DFT results

Calculations on Y4Hf3SnO14 in R-3m with MACE-MPA-0 (machine-learned potential) yield a formation energy from the elements of -3.48 eV atom⁻¹.
Calculations on paradamite (HZn2AsO5) with PBEsol yield a formation energy from the elements of -1.38 eV atom⁻¹. Experiment gives HZn2AsO5 (Pnnm) a formation enthalpy of -1402 kJ/mol (powder, 298.15 K, acid-solution calorimetry in 5 N HCl).
With MACE-MPA-0 (machine-learned potential), we obtain for BaTe2O6 in Cmcm a formation energy from the elements of -1.72 eV atom⁻¹.
With PW91, we obtain for hexagonal Bi1 Cl1 Te1 in P63mc, #186 (remark: doubtful: it includes the strain energy of another functional's geometry) a formation energy from the elements of -0.61 eV atom⁻¹. Measurements on Bi1 Cl1 Te1 (P63mc) find a formation enthalpy of -165.2 kJ/mol (298 K, from decomposition vapour pressure data).
Calculations on monoclinic Cd1 Hg2 S8 Zn5 in Pm, #6 with PBE (remark: doubtful: it includes the strain energy of another functional's geometry) yield a formation energy from the elements of -0.59 eV atom⁻¹.
With WC, we obtain for triclinic Ge3 N4 O2 Si1 in P1, #1 (remark: doubtful: it includes the strain energy of another functional's geometry) a formation energy from the elements of -0.84 eV atom⁻¹.
Calculations on hexagonal Ca1 Cu1 P1 in P63/mmc, #194 with optB86b-vdW (remark: doubtful: it includes the strain energy of another functional's geometry) yield a formation energy from the elements of -0.92 eV atom⁻¹.
Calculations on TiV2H4 in I41/a with r2SCAN yield a formation energy from the elements of -0.32 eV atom⁻¹.
Calculations on orthorhombic Ga1 In1 P1 Sb1 in Pmc21, #26 with PBEsol yield a formation energy from the elements of -0.17 eV atom⁻¹.
Calculations on cubic Mg2 O4 Si1 in Fd-3m, #227 with r2SCAN+D3(BJ) (remark: doubtful: it includes the strain energy of another functional's geometry) yield a formation energy from the elements of -3.04 eV atom⁻¹. Experimentally, Mg2 O4 Si1 (Fd-3m) has a formation enthalpy of -2133 kJ/mol (γ, 298 K).
Calculations on Ba2YTaO6 in Fm-3m with PBE yield a formation energy from the elements of -3.20 eV atom⁻¹.
Calculations on a two-dimensional (2D) nanosheet of monoclinic Bi2 Sb2 Se1 Te5 in Pm, #6 (thickness 1 layer) with SevenNet-l3i5+D3(BJ) (machine-learned potential) yield a formation energy from the elements of -0.13 eV atom⁻¹.
With rev-vdW-DF2, we obtain for a two-dimensional (2D) nanosheet of orthorhombic TlI (thickness 1 layer) a formation energy from the elements of -0.75 eV atom⁻¹.
Calculations on KLuS2 in R-3m with r2SCAN yield a formation energy from the elements of -2.15 eV atom⁻¹.
Calculations on monoclinic Al1 Ga1 In1 N3 in Cc, #9 with PBEsol yield a formation energy from the elements of -0.68 eV atom⁻¹.
Calculations on orthorhombic Co1 Fe3 Ni3 in Imm2, #44 with MACE-MPA-0 (machine-learned potential) yield a formation energy from the elements of 0.01 eV atom⁻¹.
With r2SCAN, we obtain for HfZr3Si3Ge in Pm a formation energy from the elements of -0.92 eV atom⁻¹.
With r2SCAN, we obtain for TiTaAlC in P63mc a formation energy from the elements of -0.77 eV atom⁻¹.
Calculations on monoclinic Ge3 Pb1 S1 Se2 Te1 in Pm, #6 with rev-vdW-DF2 yield a formation energy from the elements of -0.28 eV atom⁻¹.
With PBE, we obtain for MgGeO3 in C2/m (remark: doubtful: it includes the strain energy of another functional's geometry) a formation energy from the elements of -2.11 eV atom⁻¹. Experiment gives MgGeO3 (phase not stated) a formation enthalpy of -1208.3 kJ/mol (298 K).
With MACE-MPA-0 (machine-learned potential), we obtain for a two-dimensional (2D) nanosheet of trigonal As1 I1 Rh1 in P3m1, #156 (thickness 1 layer) (remark: doubtful: it includes the strain energy of another functional's geometry) a formation energy from the elements of -0.14 eV atom⁻¹.
Calculations on a two-dimensional (2D) nanosheet of rhombohedral Bi1 Sb1 Se1 Te2 in R3m, #160 (thickness 1 layer) with LDA (remark: doubtful: it includes the strain energy of another functional's geometry) yield a formation energy from the elements of -0.15 eV atom⁻¹.
With MACE-MPA-0 (machine-learned potential), we obtain for tetragonal Cu1 O2 Sn1 in P4mm, #99 (remark: doubtful: it includes the strain energy of another functional's geometry) a formation energy from the elements of -0.95 eV atom⁻¹.
With LDA, we obtain for CuGaW2O8 in C2/c (remark: doubtful: it includes the strain energy of another functional's geometry) a formation energy from the elements of -2.19 eV atom⁻¹.
Calculations on monoclinic As3 Hg2 I1 in C2/c, #15 with PBEsol (remark: doubtful: it includes the strain energy of another functional's geometry) yield a formation energy from the elements of -0.11 eV atom⁻¹.
With PBE, we obtain for cubic O3 Te1 Zn4 in P-43m, #215 a formation energy from the elements of -0.94 eV atom⁻¹.
With SevenNet-l3i5 (machine-learned potential), we obtain for monoclinic ordered CoSi0.25Ge0.75 in Cm, #8 a formation energy from the elements of -0.32 eV atom⁻¹.
Calculations on hexagonal Ag3 As1 Ca3 P2 in P-62c, #190 with PBEsol yield a formation energy from the elements of -0.81 eV atom⁻¹.
With r2SCAN, we obtain for rhombohedral Ce1 Ir3 in R-3m, #166 a formation energy from the elements of -0.67 eV atom⁻¹.
Calculations on monoclinic Hf1 S1 Se3 Zr1 in Pm, #6 with PBE+D3(BJ) yield a formation energy from the elements of -1.42 eV atom⁻¹.
With PBEsol, we obtain for monoclinic As1 In6 P5 in Cm, #8 a formation energy from the elements of -0.22 eV atom⁻¹.
With r2SCAN+rVV10, we obtain for monoclinic Hf1 S2 Se2 Ti1 in Pm, #6 (remark: doubtful: it includes the strain energy of another functional's geometry) a formation energy from the elements of -1.56 eV atom⁻¹.